DFT results

Compound; Space group; observed; Functional; Result
CaMn₂O₄; No. 57; -; vdW-DF2; formation energy from the elements -2.5 eV atom⁻¹
niobium; No. 229; shear modulus 38 GPa (bcc), Young's modulus 105 GPa (bcc), Poisson's ratio 0.397 (bcc), C11 247.4 GPa (bcc, single crystal, ultrasonic), C12 139 GPa (bcc, single crystal); r2SCAN; "effective isotropic shear modulus μ 22.6 GPa; effective isotropic Young modulus Y 65.0 GPa; Poisson coefficient ν in the isotropic approximation 0.438; elastic constant C11 251 GPa; elastic constant C12 139 GPa; elastic constant C13 139 GPa"
sodium telluride; No. 225; formation enthalpy -84 kcal/mol (298 K); PBEsol; formation energy from the elements -0.9 eV atom⁻¹
antifluorite Li2Te; Fm-3m; volume 22.93 Å³/atom (diffraction); r2SCAN; cell volume per atom 23 Å^3/atom